PBEsol gives Nb2CGa MAX phase (space group No. 194) an average volume per atom of 14 Å³/atom.
PBEsol gives CO2 (space group P6222) an average volume per atom of 8 Å³/atom. In experiments on CO2 (Pa-3), the volume is 14.82 Å³/atom (150 K, diffraction).
LDA gives sodium (space group No. 229) an average volume per atom of 33 Å³/atom. In the lab, Na (Im-3m) shows a volume of 37.71 Å³/atom (5 K, diffraction).
PET-OMAD-S (machine-learned potential) predicts that In3GaP3As (space group No. 38) has an average volume per atom of 25 Å³/atom.
PBE gives 413 MAX phase Ti4AlN3 an average volume per atom of 11 Å³/atom. In the lab, it shows a volume of 11.33 Å³/atom (diffraction).
PBEsol predicts that ZnGa2Se2Te2 (space group C2) has an average volume per atom of 27 Å³/atom.
PBEsol predicts that TiBiFe2O6 (space group No. 146) (+4.5% equibiaxial strain in (0001)) has an average volume per atom of 12 Å³/atom.
PBEsol predicts that AgCuSn (space group No. 156) has an average volume per atom of 18 Å³/atom.
PBE+D3(BJ) predicts that Ga4TeSe2S (space group R3m) (-0.75% uniaxial strain along [11-20]) has an average volume per atom of 25 Å³/atom.
GFN1-xTB (tight binding) gives 1T-WS2 (space group P-3m1) (at 0.5 GPa) an average volume per atom of 16 Å³/atom. In experiments on WS2 (R3m) at ambient pressure, the volume is 17.74 Å³/atom (diffraction).
SevenNet-0+D3(BJ) (machine-learned potential) gives GaBSb2 (space group P-4m2) an average volume per atom of 22 Å³/atom.
r²SCAN+rVV10 predicts that GeBiSbTe4 (space group No. 166) (under 2 GPa pressure) has an average volume per atom of 30 Å³/atom.
PBEsol predicts that ordered Ge0.5Si0.5O2 (space group No. 9) (+2% equibiaxial strain in (100)) has an average volume per atom of 16 Å³/atom.
PBE gives HfNF (space group F-43m) (-1.2% uniaxial strain along [111]) an average volume per atom of 12 Å³/atom.
SevenNet-l3i5 (machine-learned potential) predicts that Mn3Ni3BiP2 (space group No. 174) has an average volume per atom of 13 Å³/atom.
MACE-MPA-0 (machine-learned potential) gives lead carbonate (space group No. 160) an average volume per atom of 14 Å³/atom. Measurements on PbCO3 (Pnma) find a volume of 13.50 Å³/atom (diffraction).
rev-vdW-DF2 gives FeZnTe2 (space group No. 115) (+3.6% equibiaxial strain in (001)) an average volume per atom of 26 Å³/atom.
PBE gives Sc2InAlN4 (space group No. 10) an average volume per atom of 11 Å³/atom.
PBEsol predicts that cubic Laves phase LuAl2 (space group Fd-3m) has an average volume per atom of 19 Å³/atom.
PBEsol gives Ti2CGe MAX phase (space group P63/mmc) (+3% uniaxial strain along [0001]) an average volume per atom of 13 Å³/atom.
r2SCAN gives Zn2Hg2Se3Te (space group No. 6) (+1.2% [100] uniaxial strain) an average volume per atom of 28 Å³/atom.
MACE-MPA-0 (machine-learned potential) predicts that Ca2PbHf3O9 (space group No. 123) (under 4 GPa pressure) has an average volume per atom of 14 Å³/atom.
PBE predicts that ordered In0.875Ga0.125 (space group No. 65) has an average volume per atom of 26 Å³/atom.
RPBE gives yttrium niobate (space group No. 13) (-1% equibiaxial strain in (010)) an average volume per atom of 13 Å³/atom. Experiment gives unstrained YNbO4 (C2/c) a volume of 12.22 Å³/atom (diffraction).